Compound; Symmetry; Case; lab value; Functional; Remark; Result
ordered Sn₀.₂₅Si₀.₂₅Ge₀.₅; Cm; neutral Sn on the Si site (Sn_Si) (site 2 of 4), simulation box of 32 atoms; -; r2SCAN0; -; "calculated widest gap in the density of states around EF 1.342 eV; calculated energy gap between occupied and unoccupied states 1.342 eV"
ZnHfN2; P3m1; C substituting for N (6-fold site), 1 in 18; -; HSE06; -; "calculated widest gap in the density of states around EF 2.547 eV; calculated energy gap between occupied and unoccupied states 0.226 eV; net spin magnetic moment per cell 1 μB; highest spin moment of any atom 0.276 μB"
BeCdSe₂; I-42d; B atom occupying a Be lattice site (B_Be), site fraction 1/8; -; MVS; -; "calculated widest gap in the density of states around EF 2.779 eV; calculated energy gap between occupied and unoccupied states 0.000 eV"
Ba₂LaFeO₆; Fm-3m; -; -; DD-RSH-CAM; not the ground state; "calculated widest gap in the density of states around EF 1.460 eV; calculated energy gap between occupied and unoccupied states 1.460 eV; highest spin moment of any atom 3.621 μB"
RaB2SnO6; R-3; N substituting for O, 1 in 18; -; HSE06; -; "calculated widest gap in the density of states around EF 3.312 eV; calculated energy gap between occupied and unoccupied states 3.312 eV; net spin magnetic moment per cell 1 μB; highest spin moment of any atom 0.507 μB"
monoclinic Pb₂CoTeO₆; C2/m; neutral vacancy on the Pb sublattice (V_Pb), simulation box of 30 atoms; -; B1WC; doubtful; calculated widest gap in the density of states around EF 0.823 eV
AgNCO; P21/m; Cl substituting for O, 1 in 8; -; SCAN+rVV10; -; "calculated widest gap in the density of states around EF 2.176 eV; calculated energy gap between occupied and unoccupied states 0.053 eV"
Li5HF4; R-3m; neutral Li vacancy (site 2 of 3), 40-atom cell; -; HSE06; -; "calculated widest gap in the density of states around EF 5.649 eV; calculated energy gap between occupied and unoccupied states 0.000 eV; net spin magnetic moment per cell 1 μB; highest spin moment of any atom 0.139 μB"
Ba₂TiSnO₆; Amm2; Sr atom occupying a Ba lattice site (Sr_Ba), site fraction 1/6; -; DD-RSH-CAM; -; "calculated widest gap in the density of states around EF 5.117 eV; calculated energy gap between occupied and unoccupied states 5.117 eV"
Ba₄PBiO; I4mm; Sb atom occupying a Bi lattice site (Sb_Bi), site fraction 1/5; -; HSE06; -; "calculated widest gap in the density of states around EF 1.148 eV; calculated energy gap between occupied and unoccupied states 1.148 eV"
Zn₇S₅SeTe; R3m; neutral native S interstitial (Sᵢ), simulation box of 42 atoms; -; HSE06; -; "calculated widest gap in the density of states around EF 2.051 eV; calculated energy gap between occupied and unoccupied states 2.051 eV"
SnSSe; R3m; neutral H interstitial defect (Hᵢ), simulation box of 24 atoms; SnSSe (alloy, P-3m1): band gap = 1.59 eV (nanostructure, diffuse reflectance); HSE06; -; "calculated widest gap in the density of states around EF 1.031 eV; calculated energy gap between occupied and unoccupied states 0.000 eV"